Formula; Symmetry; System; measured; Method; Remark; Result
LiBaBi; P6₃/mmc, No. 194; -; -; r2SCAN; -; ΔHf -1.03 eV per atom
tetragonal RbCrF₃ perovskite; -; -; -; r2SCAN+U; -; magnetic moment 0.00 μB per atom
pyrophanite (MnTiO3); R-3; transition: Néel; -; r2SCAN+U fit to orders, mean field; -; MFA antiferromagnetic transition temperature T_N by energy-mapping analysis 104 K
Cs2Au2Sb; P-3m1; -; -; r2SCAN; -; ΔHf -0.51 eV per atom
Pd₂FeAl; I4/mmm, No. 139; -; -; r2SCAN; -; "density 8.74 g/cm3; decomposition energy (negative if stable) 117 meV/atom; cohesive energy per atom 4.62 eV per atom; density of states at the Fermi level 0.57 per eV per atom"
Li4SbS2Br3; P21/m; -; -; r2SCAN; -; calculated band-gap energy 2.15 eV
ThTeCl₂; Pnma, No. 62; -; -; r2SCAN; -; "density 5.54 g/cm3; decomposition energy (negative if stable) 36 meV/atom; cohesive energy per atom 4.77 eV per atom"
Co₄Zn; P4₁2₁2, No. 92; -; -; r2SCAN; -; "density 8.76 g/cm3; decomposition energy (negative if stable) 75 meV/atom; cohesive energy per atom 4.03 eV per atom; density of states at the Fermi level 0.61 per eV per atom"
Cs₂Hg₆Te₇; P4₂nm, No. 102; -; -; HSE06; -; calculated minimum direct band gap 0.85 eV
TmScTeS2; C2/m; -; -; HSE06; 4f levels left out; calculated minimum direct band gap 2.44 eV
Ni₂VSe₄; C2/m, No. 12; -; -; r2SCAN+rVV10; -; volume per atom 17.7 A^3/atom
La2NiWO6; P21/c; -; -; r2SCAN; -; "density 8.10 g/cm3; decomposition energy (negative if stable) 230 meV/atom; cohesive energy per atom 6.47 eV per atom"
Ca₃SnS₅; C2/m, No. 12; -; -; r2SCAN; -; volume per atom 25.2 A^3/atom
Na₂Pd₂PtS₄; Immm, No. 71; -; -; r2SCAN+rVV10; -; ΔHf -0.77 eV per atom
CrThO₄; I4₁/amd, No. 141; -; -; r2SCAN+U+rVV10; -; ΔHf -3.07 eV per atom
Dy₄Tl₃; R-3, No. 148; -; -; PBE; -; volume per atom 28.0 A^3/atom
BaMg(CO3)2; R-3m; -; volume = 12.21 Å³/atom (diffraction); r2SCAN; -; volume per atom 12.1 A^3/atom
TiCCl6F2; P-1; -; -; r2SCAN+rVV10; -; "density 2.26 g/cm3; decomposition energy (negative if stable) 33 meV/atom; cohesive energy per atom 3.74 eV per atom"
Be18Al2SiC11; P-3m1; -; -; r2SCAN; -; volume per atom 7.5 A^3/atom
clinopyroxene NaMnGe₂O₆; -; -; -; r2SCAN+U+rVV10; -; "density 4.64 g/cm3; decomposition energy (negative if stable) -4 meV/atom"
Cd₂Mn₅Fe₂S₁₀; C2, No. 5; -; -; r2SCAN+rVV10; -; E(lowest non-FM order) − E(FM) -303 meV per magnetic atom
sodium tetrachlorozincate (Na₂ZnCl₄); I-42d, No. 122; -; -; r2SCAN+rVV10; -; magnetic moment 0.00 μB per atom
BeMnCl₄; Cmcm, No. 63; double counting: following, kelvin: 600; -; PBEsol+DMFT at 600 K; -; "magnetic-ion contribution to the states at the poorer edge of the DMFT gap (0 if there is no gap or a wide band sets it) 0.0 %; DMFT average long-lived local moment per Mn atom 4.9 μB"
CsVSe₂; P-1, No. 2; -; -; r2SCAN+rVV10; -; "maximum atomic magnetic moment μ_max 1.50 μB; net magnetization 0.00 T; E(lowest non-FM order) − E(FM) -34 meV per magnetic atom"